Simulation summary

We ran HSE06@PBE on a (0 1 0)-oriented monoclinic MgZn₃O₄ surface (Cm) (6.5 Å thick layer) and found that its computed minimum direct band gap is 3.582 eV. Measurements on Mg0.25Zn0.75O (alloy, wurtzite, P63mc) find a band gap of 3.8 eV (film, 300 K, optical absorption).
We ran GGA-PBE on a sheet of Sn2PtS2Se4 (Cm) (2 layers) and found that its computed minimum direct band gap is 0.962 eV.
We ran HSE06 on a (11-20)-oriented trigonal In₃P₂Sb surface (P3m1) (8.6 Å thick layer) and found that its computed minimum direct band gap is 1.681 eV.
When a (0 1 0)-oriented surface of demicheleite-(I) (bismuth sulfide iodide) (Pnma) (4.2 Å thick layer) is calculated with HSE06@PBE, the computed minimum direct band gap is 3.030 eV. Measurements on bulk BiSI (Pnma) find a smallest direct gap of 1.63 eV (room-temperature photoluminescence peak).
When a (1 0 0)-oriented monoclinic zirconium orthogermanate surface (C2/m) (11.2 Å thick layer) is calculated with HSE06@PBE, the computed minimum direct band gap is 5.505 eV.
We ran LDA on the (11-20) surface of wurtzite CdS (P63mc) (8.4 Å film) and found that its computed minimum direct band gap is 2.004 eV. Measurements on bulk CdS (hexagonal, P63mc) find a band gap of 2.42 eV.
We ran PBE+D3(BJ) on monoclinic Bi₄SSeTe₄ (C2/m) (remark: doubtful: the gap is so narrow that the bands may be crossed or inverted) and found that its computed minimum direct band gap is 0.079 eV.
We ran r²SCAN on Ba3P4 (Fdd2) and found that its computed minimum direct band gap is 0.687 eV.
We ran GGA-PBEsol on the (100) surface of LaSi2NbO8 (I-4m2) (3.4 Å film) and found that its computed minimum direct band gap is 1.384 eV.
We ran rev-vdW-DF2 on a 2D form of monoclinic AuTlI₄ (P2₁/c) (number of layers: 1) and found that its computed minimum direct band gap is 0.735 eV.
We ran PW91 on a (11-20)-oriented rhombohedral TaGe₂Sb surface (R3m) (3.7 Å thick layer) and found that its computed minimum direct band gap is 0.553 eV.
When a (1 1 0)-oriented orthorhombic InGaAlP₃ surface (C222₁) (15.9 Å thick layer) is calculated with HSE06@PBE, the computed minimum direct band gap is 1.646 eV.
We ran HSE06 on a sheet of BiSbTe3 (C2/m) (1 layer) and found that its computed minimum direct band gap is 1.372 eV.
We ran HSE06 on a (11-20)-oriented rhombohedral Ba₂ScTaS₆ surface (R-3) (3.5 Å thick layer) and found that its computed minimum direct band gap is 1.019 eV.
When CaFCl (P63/mmc) is calculated with r²SCAN, the computed minimum direct band gap is 6.225 eV.
When ilmenite-type lithium metatantalate is calculated with GGA-PBE, the computed minimum direct band gap is 4.484 eV. Experimentally, LiTaO3 (R3c) has a smallest direct gap of 4.9 eV (298 K).
When a sheet of 3R-MoS2 (R3m) (1 layer) is calculated with HSE06 (remark: doubtful: the step to a band edge, which was taken from another method's bands, may not hold here), the computed minimum direct band gap is 2.405 eV.
We ran LAK on a (1 0 0)-oriented tetragonal HfZrSe₄ surface (I-4m2) (10.5 Å thick layer) and found that its computed minimum direct band gap is 1.269 eV.
When a (0 0 1)-oriented K2NiF4-type dibarium stannate surface (13.2 Å thick layer) is calculated with RPBE (remark: doubtful), the computed minimum direct band gap is 3.081 eV.
When the (11-20) surface of SnZnSeTe (R3m) (4.1 Å film) is calculated with GGA-PBEsol, the computed minimum direct band gap is 1.760 eV.
We ran GGA-PBE on a (1 1 1)-oriented surface of vacancy-ordered double perovskite rubidium hexachlorotitanate(IV) (17.7 Å thick layer) and found that its computed minimum direct band gap is 2.233 eV.
When rhombohedral MgS₂ (R-3m) is calculated with GGA-PBEsol, the computed minimum direct band gap is 0.979 eV.
When chalcopyrite lithium indium ditelluride is calculated with GGA-PBEsol, the computed minimum direct band gap is 1.287 eV. When it is measured, the band gap is 1.5 eV (tetragonal, direct).
When a (1 1 0)-oriented orthorhombic silicon dioxide surface (C222₁) (12.9 Å thick layer) is calculated with HSE06@PBE, the computed minimum direct band gap is 4.165 eV. Experiment gives bulk SiO2 (P42/mnm) an optical gap of 8.75 eV (single crystal, 290 K, optical absorption threshold).
We ran HSEsol on the (11-20) surface of GeSi5 (P3m1) (5.9 Å film, hydrogen-capped) and found that its computed minimum direct band gap is 2.100 eV.
When a (0 0 1)-oriented monoclinic GeSiO₄ surface (P2₁) (21.1 Å thick layer) is calculated with GGA-PBEsol, the computed minimum direct band gap is 2.836 eV.
We ran PBEsol+D3(BJ) on a (1 1 0)-oriented chalcopyrite MgSnAs₂ surface (8.7 Å thick layer) and found that its computed minimum direct band gap is 1.008 eV.
When a (11-20)-oriented trigonal In₂NAs surface (P3m1) (5.8 Å thick layer) is calculated with GGA-PBEsol, the computed minimum direct band gap is 0.608 eV.
We ran HSE06@PBE on orthorhombic hafnium germanate (Cmmm) and found that its computed minimum direct band gap is 3.426 eV.
We ran GGA-PBE on the (100) surface of Rb4PCl (Pmn21) (10.7 Å film) and found that its computed minimum direct band gap is 0.227 eV.
When a (110) thin film of CdZnTe₂ (thickness ≈ 9 Å, S substituted for the outermost Te) is calculated with HSE06@PBE, the computed minimum direct band gap is 1.803 eV.
We ran HSE06@PBE on a (0 1 0)-oriented monoclinic Ge₂N₂O surface (Cc) (10.8 Å thick layer) and found that its computed minimum direct band gap is 3.290 eV.